Formula; Symmetry; Method; Average volume per atom [A^3/atom]; observed
CaBi2O6; P-31m; r2SCAN+rVV10; 14.5; -
BaNiO3 (barium nickel trioxide); P63cm; r2SCAN+U; 13.2; BaNiO3 (P63mc): volume = 13.20 Å³/atom (diffraction)
TlScS2; P63/mmc; r2SCAN meta-GGA; 23.2; -
AlSi2C4P; I-42m; HSE06 hybrid DFT; 10.3; -
Li3Mg2CdBi3; Imm2; r2SCAN+rVV10; 25.9; -
ScZrNb2N4; R-3m; r2SCAN meta-GGA; 11.1; -
Bi3Mn4InO14; R32; r2SCAN+U; 11.6; -
Li5Ir4F; P2/m; r2SCAN+rVV10; 12.4; -
K2CdGeSe2S2; Fmm2; r2SCANh; 26.2; -
Ni3ZnGaGe; P-6m2; r2SCAN meta-GGA; 13.8; -
Nb6C5H; C2/m; r2SCAN meta-GGA; 11.2; -
CuAlO2 (copper aluminum dioxide); P63/mmc; r2SCAN+U; 9.9; CuAlO2 (R-3m): volume = 10.04 Å³/atom (diffraction)